Calculated properties

beta-UCdO$_4$ / HSE06 / a: 6.878 Å / b: 7.054 Å / lattice parameter c: 3.511 Å / density: 8.079 g cm⁻³ / avg. NN distance r$_{NN}$: 2.053 Å / smallest interatomic separation: 1.909 Å [expt.: a = 6.849 Å (X-ray powder diffraction, on the paper's own axes)]
trigonal Mn$_2$Ga$_2$Sn [P$\bar{3}$m1] / PET-OMat-S (machine-learned potential) / lowest optical phonon frequency at Γ (imaginary shown as negative): 74.59 cm-1
monoclinic In$_5$P$_2$As$_2$Sb(010) surface [Cm], 6.5 Å film / r²SCAN / ionization energy: 5.2 eV
rhombohedral CaCu$_2$Al(11$\bar{2}$0) surface [R3m], 6.3 Å film / r²SCAN / surface energy γ: 1.2 J/m2
CdO [Fm-3m], (001) surface, 21.2 Å film / r²SCAN / absorptance of the freestanding film at 193 nm: 21.82 %
orthorhombic Pt$_5$HgAl$_2$ [Cmmm] / PET-OMAD-S (machine-learned potential) / V/N: 15 Å3/atom
Ir2RhPt12 [I4/m] / vdW-DF2 / mean density of states in a window of roughly ±0.4 eV centred on E$_F$: 1.721 states/eV per atom / ΔH$_{mix}$ relative to RhPt$_4$ (I4/m) and IrPt$_4$ (I4/m): -1.385 meV/atom
Mg4Ir2GeSi [P-6m2] / PBEsol / ΔE$_f$: -0.5 eV atom⁻¹
Hf5W [Cmmm] / PBEsol / mean density of states in a window of roughly ±0.4 eV centred on E$_F$: 1.128 states/eV per atom
Ti2IrSi2 [C2/m], Mn substituting for Ir, 1 in 6 / HSE06 / mean density of states in a window of roughly ±0.4 eV centred on E$_F$: 0.452 states/eV per atom
tetragonal Pd$_7$SnGe$_2$ [I4/mmm] / PET-MAD-S 1.6 (machine-learned potential) / K$_0$: 142 GPa
cubic Mo$_3$Ni$_2$N [P4$_1$32], neutral Ni-site vacancy, 24-atom cell / PBEsol (remark: doubtful: the average over energy may be far from the value at the Fermi level itself, and can even change the other way) / mean density of states in a window of roughly ±0.4 eV centred on E$_F$: 0.669 states/eV per atom
monoclinic MgSiPAs(010) surface [Cc], 12.4 Å film / HISS / calculated E$_{gap}$: 1.9 eV
orthorhombic Ti$_6$O(010) surface [Cmmm], 4.1 Å film / PBEsol+DMFT / largest long-lived d-shell local moment in the paramagnetic state: 0.466 μB / highest instantaneous on-site magnetic moment of the d electrons: 1.712 μB / mass enhancement factor: 1.434
orthorhombic ordered In$_{0.5}$Al$_{0.5}$P [Aem2] / HSE06 / calculated largest E$_g$ near the Fermi energy: 2.247 eV / calculated ε(lowest unoccupied) − ε(highest occupied): 2.247 eV [expt.: In0.5Al0.5P (alloy, F-43m): smallest direct gap = 2.61 eV (film, 6e+17 carriers per cm³, p-type cladding layer in laser structure, photoreflectance)]
orthorhombic TiNi [Immm] / r²SCAN / calculated E$_{gap}$: 0.0 eV [expt.: TiNi (phase not stated): band gap = 0 eV (metallic, no gap)]
orthorhombic Nb$_3$AsP$_2$(010) surface [Fdd2], 7.1 Å film / PBEsol / EA: 4.2 eV
orthorhombic BaLaSr$_2$Zn [Cmcm] / r²SCAN / ΔE$_f$: 0.0 eV atom⁻¹
monoclinic Na$_2$TlAs [P2$_1$/m], neutral H interstitial defect, 32-atom cell, from the pure elements / PBEsol / E$_{form}$: 0.4 eV
tetragonal Ti$_5$Cu$_2$Ni [I4/mmm] / PBEsol / Debye temperature (elastic): 290.4 K
orthorhombic YSc$_6$GaN$_8$ [Pmm2], As incorporated on the N sublattice (site 4 of 8), 1 in 16 / HSE06 / calculated largest E$_g$ near the Fermi energy: 0.614 eV / calculated ε(lowest unoccupied) − ε(highest occupied): 0.614 eV
BaPtTeO6 [P312], (11-20) surface, 5.3 Å film / HISS (remark: doubtful: the cells may differ in a second way, such as a distortion that only some of them made, so their differences needn't come from the stated change) / calculated lowest direct band-gap energy E$_{dir}$: 2.407 eV
BeAg2SnS4 [I-4] / r²SCAN / electron effective mass m*: 0.21 m_0
Ga5P2As2Sb [C2], (100) surface, 13.4 Å film / HISS / EA: 3.6 eV